DFT results

hexagonal CdS was studied in PBE+D3(BJ), where its volume equals 25 Å³/atom. Measurements on it find a volume of 25.12 Å³/atom (diffraction).

Within PBEsol, Si$_6$Ta$_2$Ti (space group C222) (-0.8% uniaxial strain along [100]) is found to have a volume of 14 Å³/atom.